Computed values

We ran PET-OMat-S (machine-learned potential) on Sr2ScAg3 in #123 and found that its E_f is -0.2 eV atom⁻¹.

We ran MACE-MPA-0 (machine-learned potential) on LaCo2Ge2 in #139 (remark: without LO-TO splitting) and found that its maximum zone-center phonon frequency (no LO-TO splitting) is 261 cm-1.

We ran DFT-LDA on YAgS2 in P3m1 (remark: doubtful: it includes the strain energy of another functional's geometry) and found that its E_f is -1.4 eV atom⁻¹.

We ran r²SCAN on SbRuF6 in R-3 and found that its magnetic moment is 0.1 μB per atom.

We ran r²SCAN-L on SnGe9 in #44 and found that its density of electronic states g(E) within roughly 0.4 eV on either side of the Fermi level is 0.033 states/eV per atom.

We ran DFT-LDA on Ag2TeBr6 in #148 and found that its G_Hill is 9.51 GPa, its modulus of elasticity (Hill average) is 25.22 GPa, its C11 is 42.89 GPa, its C12 is 20.37 GPa and its C13 is 17.10 GPa.

When AuRhTe2 in #166 is calculated with r²SCAN, the volume per atom is 27 A^3/atom.

We ran r²SCAN+SOC on Mg5ScPd3Zn3 in Imm2 and found that its density of electronic states g(E) within roughly 0.4 eV on either side of the Fermi level is 0.375 states/eV per atom.

When orthorhombic indium orthovanadate (uniaxial strain ε = +0.8% along [100]) is calculated with GGA-PBEsol (remark: without LO-TO splitting), the maximum zone-center phonon frequency (no LO-TO splitting) is 929 cm-1. As measured, unstrained InVO4 (Cmcm) has a highest zone-centre phonon of 918 cm⁻¹ (Raman).

When Ga2SeS in #10 is calculated with rVV10, the volume per atom is 24 A^3/atom.

When CdPb2S3 in Immm is calculated with WC, the volume per atom is 24 A^3/atom.

When chalcopyrite ZnSiSb2 ((100) biaxial strain, ε = -0.5%) is calculated with SevenNet-0+D3(BJ) (machine-learned potential), the wavenumber of the lowest-lying optical phonon at the Brillouin zone centre (negative if imaginary) is 35.48 cm-1.

When Sr2CuInO3Se in #129 is calculated with HSE, the calculated direct gap E_g,dir is 1.609 eV. In experiments on it, the band gap is 1.88 eV (powder, diffuse reflectance).

We ran r²SCAN on CaYCuS3 in #12 and found that its E_f is -1.9 eV atom⁻¹.

When Tl2ZrF6 in P-3m1 is calculated with HSE, the calculated VBM–CBM gap is 6.0 eV.

When fergusonite LuNbO4 in C2/c (+1% biaxial strain in the (001) plane) is calculated with HSE, the distance from O to its farthest first-shell neighbor is 1.900 Å and the out-of-plane strain normal to (001) is -0.929 %.